Calculated properties

Calculations on the (100) surface of MnVO4 in Pmn21 (8.6 Å film) with GGA-PBE yield an ionisation energy of 5.68 eV.

When bulk ZnO (P63mc) is measured, the band gap is 3.34 eV. Calculations on a (001) slab of rock-salt ZnO (17.1 Å film) with GGA-PBEsol yield a computed energy band gap of 0.76 eV.

In experiments on bulk MgSiN2 (wurtzite-type superstructure, orthorhombic, Pna21), the band gap is 5.6 eV (powder, X-ray absorption and emission spectroscopy). With LDA, we obtain for a (100) slab of orthorhombic MgSiN2 (8.0 Å film) a computed energy band gap of 2.11 eV.

Calculations on PtHg2GaPb2 in R-3m with r2SCAN+rVV10 yield a DOS near E_F (about ±0.4 eV) of 0.350 states/eV per atom.

With r²SCAN, we obtain for a (010) film of MgZn2O3 (about 15 Å thick ({110} on the underlying cubic axes)) a conduction band minimum below the vacuum level of 4.32 eV.

With r2SCAN+rVV10, we obtain for the point defect V_S^0 in MoSSe in P-6m2 (24-atom cell, from the pure elements) a formation energy of 3.56 eV.

With r2SCAN+D3(BJ), we obtain for WPtTe4 in P21/m a DOS near E_F (about ±0.4 eV) of 0.351 states/eV per atom.

Calculations on CaAlGa3O7 in P1 with GGA-PBE yield an isotropic aggregate V_S of 3.121 km s⁻¹ and a θ_D from elastic constants of 435.7 K.

Calculations on the point defect V_N^0 (site 1 of 8) in SiGe5N8 in Pm (28-atom cell) with PBE+D3(BJ) yield a net spin magnetization integrated over the cell of 0.945 μB and a largest on-site spin moment of 0.064 μB.

With SevenNet-0 (machine-learned potential), we obtain for the point defect V_Y^0 in YHg in Pm-3m (32-atom cell, Y-rich) a formation energy of 1.38 eV.

Calculations on a (100) slab of Nb2VN3 in Pmn21 (5.8 Å film) with RPBE (remark: doubtful: it includes the strain energy of another functional's geometry) yield a surface energy σ of 2.54 J/m².

Calculations on CsKSe in F-43m with AM05 yield an effective mass of electrons of 0.34 m_0.

Calculations on a sheet of SnPtSSe3 in Pm (2 layers) with HSE06@PBE (remark: doubtful) yield an ionisation energy of 5.99 eV.

With r²SCAN, we obtain for VSi2 in P3112 a cell length a of 4.530 Å and a cell length c of 6.325 Å.

Measurements on Cu (Fm-3m) find a bulk modulus of 137 GPa (300 K). Calculations on fcc Cu with MACE-MPA-0 (machine-learned potential) yield a compression modulus of 131 GPa.

Calculations on TaMoS2Se2 in P-6m2 (under -3% of biaxial strain in the (0001) plane (on the ordered crystal's own axes)) with LDA (remark: doubtful) yield a DOS near E_F (about ±0.4 eV) of 0.439 states/eV per atom.

Measurements on PbF2 (Pnma) find a volume of 15.91 Å³/atom (diffraction). Calculations on orthorhombic PbF2 with GGA-PBEsol yield a V/N of 15.7 Å3/atom.

Calculations on a (110) slab of WMoSi4 in Cmme (5.9 Å film) with rSCAN (remark: doubtful: it includes the strain energy of another functional's geometry) yield a surface energy σ of 2.43 J/m².

With LDA, we obtain for the (11-20) surface of MoN in P63/mmc (4.2 Å film) a surface energy σ of 2.92 J/m².

With PET-OMat-S (machine-learned potential), we obtain for a (010) slab of Mg3Se2S in Cmc21 (7.2 Å film) a surface energy σ of 0.43 J/m².

Calculations on the (100) surface of BaZrGe2 in Pmn21 (3.9 Å film) with GGA-PBEsol (remark: doubtful: it includes the strain energy of another functional's geometry) yield a surface energy σ of 0.89 J/m².

With GGA-PBEsol, we obtain for the point defect Zr_W (next to 4 Ge and 6 Si) in WSiGe in Pmmn (25% Zr) a DOS near E_F (about ±0.4 eV) of 0.254 states/eV per atom.

With mBJ, we obtain for Cu substituting for Mg in MgZnO2 in R-3m (under -1.6% of biaxial strain in the (0001) plane ({111} on the underlying cubic axes), 1 in 7) a net spin magnetization integrated over the cell of 1 μB and a largest on-site spin moment of 0.726 μB.

With PET-MAD-S 1.6 (machine-learned potential), we obtain for Cd4ZnTe5 in Imm2 a compression modulus of 39 GPa.